Calculated properties

Crystal; Space group; System; Functional; Remark; Workfunction [eV]; measured
CsMn2P2 (101) surface; I4/mmm, #139; film 10.9 angstroms in thickness; DFT (PBEsol); -; 3.8; -
graphite (C); P63/mmc; sheet, 1 layer; hybrid DFT (HSE06); doubtful; 4.3; C (P63/mmc): work function 4.8 eV (film, 7 layers, Kelvin probe force microscopy in ultra-high vacuum)
NiAs-type CrTe; P63/mmc; (11-20) surface, 4.0 Å film; DFT (r2SCAN); -; 4.3; -
TiPt; -; (100) film, about 9 Å thick, with Pd for the outermost Pt; DFT (PBE); -; 4.3; -